First-principles data

Within revPBE, tetragonal Ba2ScTaO6 in P4/mmm is found to have a calculated electronic band gap of 1.1 eV. Experimentally, Ba2ScTaO6 (Fm-3m) has a band gap of 4.66 eV (powder, diffuse reflectance).
orthorhombic ZrTaTi2Si4 in Cmmm (+1% strain along the [100] axis, no transverse cell relaxation) was studied in GGA-PBEsol, where its average nearest-neighbor distance equals 2.630 Å, its minimum distance from Ti to its nearest neighbors equals 2.642 Å and its largest Ti–ligand distance in the first coordination shell equals 2.917 Å.
monoclinic La7Os2Ni2B9 in C2/m was studied in GGA-PBE, where its maximum spin magnetic moment on a single atom equals 0.000 Bohr magnetons.
Within GGA-PBEsol, Cu2ZnSnS4 in I-4 (-1% uniaxial strain along [001]) is found to have a volume per atom of 19 Å3/atom. Experiment gives unstrained Cu2ZnSnS4 (I-4) a volume of 20.02 Å³/atom (293 K, diffraction).
hexagonal SiC in P63/mmc (+1% axial strain in the [11-20] direction) was studied in DFT-LDA, where its volume per atom equals 8 Å3/atom. Experimentally, unstrained SiC (R3m) has a volume of 10.33 Å³/atom (diffraction).
rhombohedral Al2PAs in R3m was studied in MACE-MPA-0 (machine-learned potential) (remark: without LO-TO splitting), where its top zone-centre optical mode equals 396 cm^-1.
Within GGA-PBE, cubic K2SiF6 in Fm-3m (-1.6% axial strain in the [001] direction) (remark: doubtful) is found to have a hole effective mass (harmonic mean over directions) of 6.171 mₑ.
Within GFN1-xTB (tight binding), trigonal InGa5P5As in P3m1 (+2% axial strain in the [0001] direction) is found to have an elastic strain energy of 3.344 meV atom⁻¹ and a σ_uniaxial (tensile > 0) of 2.316 GPa.